First-principles data

| formula | space group | system | functional | remark | result | measured |
|---|---|---|---|---|---|---|
| AgCuAs2S2 | Pmn21 | - | r2SCAN+D4 | - | volume per atom 21 A^3/atom | - |
| LuAlGeO5 | Amm2 | at 6 GPa | r2SCAN meta-GGA | - | unit-cell parameter a 9.679 angstrom; unit-cell edge length b 3.816 angstrom; lattice parameter c 9.975 angstrom; density ρ 6.393 g/cm³; average nearest-neighbor distance 1.890 angstrom; average distance from the Ge site to its 6 nearest neighbors 1.909 angstrom | - |
| Cs2TlInF6 | Fm-3m | on the lattice of Cs2TlFeF6 | DFT (PBE) | - | average nearest-neighbor distance 2.390 angstrom; average distance from the In site to its 6 nearest neighbors 2.093 angstrom | - |
| In2AlGaO6 | Imm2 | - | DFT (PBEsol) | - | density ρ 4.450 g/cm³; average nearest-neighbor distance 1.857 angstrom; unit-cell parameter a 5.726 angstrom; unit-cell edge length b 6.298 angstrom; lattice parameter c 8.740 angstrom; mean first-shell distance ⟨R⟩ for the O site 1.964 angstrom | - |
| ZrHfSi2O8 | Imm2 | - | DFT (PBEsol) | - | conduction-band effective mass 1.15 m_0 | - |
| tin(IV) oxide | P3221 | - | PET-OMat-S (machine-learned potential) | - | stiffness matrix element C44 10.30 GPa; νH 0.275; vL (polycrystal) 2.276 km/s; transverse sound velocity vt of the polycrystalline aggregate 1.268 km/s; Debye characteristic temperature from elastic data 160.3 K | SnO2 (P42/mnm): Poisson's ratio = 0.291 (polycrystal, 293 K), Debye temperature = 570 K; SnO2 (rutile, P42/mnm): longitudinal speed of sound = 7.062 km/s (298 K, Hill average from single-crystal constants, ultrasonic pulse), transverse speed of sound = 3.75 km/s (polycrystal) |
| Nb2V2WMo | C2/m | - | SevenNet-0 (machine-learned potential) | - | formation energy -0.1 eV/atom | - |
| Ti6AlBSb | P-6 | - | PET-OMat-S (machine-learned potential) | - | softest optical mode frequency at q = 0 (negative if unstable) 126.2 1/cm | - |
| alpha-tin(II) oxide | P4/nmm | +1.5% biaxial strain in the (001) plane | PBEsol+D3(BJ) | - | volume per atom 17 A^3/atom | unstrained SnO (P4/nmm): volume = 17.48 Å³/atom (diffraction) |
| BaK3 | Fm-3m | - | PW91 | without LO-TO splitting | highest phonon wavenumber at q = 0 (without LO–TO splitting) 79 1/cm | - |
| BaSrHf2O6 | P4/mmm | -1% biaxial strain in the (001) plane | DFT (PBEsol) | - | volume per atom 14 A^3/atom | - |
| La2Ni2In | P4/mbm | - | DFT (PBEsol) | - | D(E) averaged from about 0.2 eV below to about 0.2 eV above EF 0.653 states/eV per atom | - |
| IrRhCo2 | Cm | +2% uniaxial strain along [010] | DFT (PBEsol) | - | calculated band gap 0.0 eV | - |
| SnGeSb4Te8 | - | 2D form, -1.6% uniaxial strain in its plane, at right angles to a shortest lattice vector | DFT (PBE) | doubtful | electron affinity (EA) 4.8 eV | - |
| BiSb3Te6 | - | sheet | GLLB-SC | - | reciprocal of the direction-averaged inverse hole effective mass 0.724 m_0 | - |
| Zn3STe2 | C222 | +2.4% biaxial strain in the (001) plane | AM05 | - | volume per atom 26 A^3/atom | - |
| B1 lanthanum mononitride | - | +1% biaxial strain in the (001) plane | PBEsol+SOC | - | volume per atom 18 A^3/atom | unstrained LaN (Fm-3m): volume = 18.50 Å³/atom (diffraction) |
| ordered HgS0.875Se0.125 | P3m1 | - | Stillinger-Weber (force field) | - | stiffness matrix element C44 21.13 GPa | - |
| L12 PtFe3 | Pm-3m | - | EAM (force field) | - | volume per atom 12 A^3/atom | volume = 14.49 Å³/atom (diffraction) |
| ordered ZnS0.8Se0.2 | R3m | at 3 GPa | DFT (PBEsol) | - | volume per atom 19 A^3/atom | - |
| InSr2VO6 | P4/mmm | - | DFT (PBEsol) | - | D(E) averaged from about 0.2 eV below to about 0.2 eV above EF 0.080 states/eV per atom | - |
| WMoSeTe3 | P3m1 | +1.2% biaxial strain in the (0001) plane | rev-vdW-DF2 | - | perpendicular strain ε⊥ along the (0001) normal -0.598 % | - |
| WMoSe2Te2 | P-6m2 | -0.5% biaxial strain in the (0001) plane | rev-vdW-DF2 | - | unit-cell parameter a 3.395 angstrom; lattice parameter c 13.65 angstrom; density ρ 8.448 g/cm³; average nearest-neighbor distance 2.637 angstrom; d_min(Se–first shell) 2.565 angstrom; maximum distance from Se to its first-shell neighbors 2.565 angstrom | - |
| Sn4SSe5Te2 | P3m1 | - | PBE+D3(BJ) | - | unit-cell parameter a 3.862 angstrom; lattice parameter c 24.46 angstrom; density ρ 6.081 g/cm³; average nearest-neighbor distance 2.760 angstrom; d_min(Te–first shell) 2.931 angstrom; maximum distance from Te to its first-shell neighbors 2.945 angstrom | - |